Simulation summary

Crystal; Space group; System; Functional; Remark; Net magnetic moment [μB per atom]; measured
Sr3NbRu2O9; Cmmm; +2% (001) biaxial strain; DFT-LDA; -; 0.04; -
CoAg2Al; P3m1; under uniaxial strain of +1.5% in the [11-20] direction; DFT (PBEsol); -; 0.26; -
antiperovskite Mn3GaC; -; ferromagnetic; DFT (PBE); -; 0.77; Mn3GaC (Pm-3m): saturation moment per atom 0.6622 μB (powder, in a saturating field, 4.2 K, high-field magnetisation)
Fe3Co2Ni; P4/mmm; -2.4% biaxial strain in the (001) plane; r2SCAN meta-GGA; -; 2.21; -
Cd2MnVO6; Cmcm; -; PBE+U; -; 0.00; -
MnFe2PdB2; Cmm2; on the lattice of MnFe2CoB2; DFT (PBEsol); -; 0.67; -
Cs3V2O2F7; C2/c; -; PBE+U; -; 0.14; -
NiIr; Fd-3m; -; DFT-LDA; -; 0.44; -
CuIn2Al3O8; Cm; +1.6% biaxial strain in the (001) plane; DFT (PBE); -; 0.01; -
FeNiB; Fmmm; -3% (010) biaxial strain; DFT-LDA; -; 0.64; -
TiVO4; I-4m2; -; DFT (PBEsol); -; 0.16; -
NdPt3; Pm-3m; -; r2SCAN meta-GGA; -; 0.72; -
ScCoGe; Pnma; -; DFT (PBE); -; 0.00; -
Ce2Zn17; R-3m; -; DFT (PBEsol); -; 0.08; -
La2TiGaO6; P4/mmm; pressure: 10 GPa; DFT (PBEsol); -; 0.07; -
YRu3GaBi; P-6m2; -; DFT (PBEsol); doubtful; 0.11; -
FePd; P63/mmc; +1.8% shear strain between [1-100] and [0001]; DFT (PBEsol); -; 1.57; unstrained FePd (disordered fcc, Fm-3m): saturation moment per atom 1.5 μB (298 K, atomically disordered)
CrRe11B4; Amm2; -; DFT (PBE); -; 0.00; -
CoPd2Ni; Cm; -; revPBE; -; 0.83; -
CoPdMn; P-3m1; -; DFT (PBEsol); "not the ground state; doubtful"; 1.36; -
half-Heusler MnPtSn; -; -; DFT (PBEsol); -; 1.19; saturation moment per atom 1.17 μB (C1b)
PbVS3; P6_3/mmc; -; HSE06 hybrid DFT; -; 0.20; -
NiAs-type chromium(II) selenide; P6_3/mmc; shear strain of +5.4% between the [1-100] and [0001] directions; DFT (PBEsol); not the ground state; 1.90; -
CrPbSTe; R3m; -; r2SCAN meta-GGA; not the ground state; 0.76; -